Computed values

Crystal, Space group, System, Method, Calculated bandgap energy [eV], lab value
WSSe, #164, "freestanding sheet, 1 layer", LDA, 1.80, "WSSe (P3m1): optical gap = 1.89 eV (film, 1 layer, 4 K, reflectance contrast and photoluminescence)"